At the DFT-r2SCAN level, a (100) slab of Pt1 Zn3 (ca. 8 Å thick, outermost platinum exchanged for cobalt) (remark: doubtful) shows an electron work function of 4.20 eV.

At the DFT-HSE06 level, the (110) surface of Cs2NaCrF6 (Fm-3m) (6.1 Å film) shows a calculated band gap of 5.01 eV.

At the DFT-PBEsol level, the (10$\bar{1}$0) surface plane of Cr1 Ru3 (P6$_{3}$/mmc) (11.5 Å slab) shows a DOS near E$_{F}$ (about ±0.2 eV) of 1.107 states/eV per atom.

According to EV93, Al substituting for Mo in scheelite-type CaMoO4 (I41/a) (12.5% Al) has a calculated largest E$_{g}$ near the Fermi energy of 2.695 eV and a calculated E$_{LUMO}$ − E$_{HOMO}$ of 0.411 eV. In experiments on undoped CaMoO4 (I41/a), the band gap is 4.76 eV (single crystal, optical absorption edge).

At the DFT-PBEsol level, the (001) surface plane of Ag1 Pd8 Zn2 (Immm) (11.9 Å slab) shows a surface energy σ of 1.77 J/m².

According to DFT-HSE06, the Co$_\text{Ni}$ defect in Ga1 Ir1 Mg1 Ni1 (F$\bar{4}$3m) (substitution level 1/8) (remark: doubtful: it includes the strain energy of another functional's geometry) has a substitution energy of 0.58 eV.

At the DFT (LDA) level, Hf1 P4 Zr3 (Pm$\bar{3}$m) shows a DOS near E$_{F}$ (about ±0.4 eV) of 0.463 states/eV per atom.

According to DFT-r2SCAN, Ag4 Eu1 In8 (C2/m) has a DOS near E$_{F}$ (about ±0.4 eV) of 0.457 states/eV per atom, a spin polarization P close to the Fermi level of 32.82 % and a largest local spin magnetic moment μ$_{spin}$ of 6.549 μB.

According to TASK, Ir2 Nb1 Sb2 Y1 (Pmn2$_{1}$) has a m$_{e}$* of 0.67 mₑ.

According to r2SCAN+rVV10, a neutral H interstitial in Sn2Sb2Te5 (P-3m1) (36-atom cell, from the pure elements) has an E$_{f}$ of 1.24 eV.

According to DFT-r2SCAN, the Ni$_\text{Se}^{0}$ defect (next to 2 Ni and 2 Pd) in Ni1 Pd2 Se4 (Imma) (supercell size: 28 atoms, reference: pure elements) has an E$_{f}$ of 2.27 eV.

According to DFT-HSE06, the Mg$_\text{Al}$ defect in Ag1 Al1 S1 Se1 (I2$_{1}$2$_{1}$2$_{1}$) (substitution level 1/8) (remark: doubtful) has a net spin magnetisation per cell of 0.993 μB.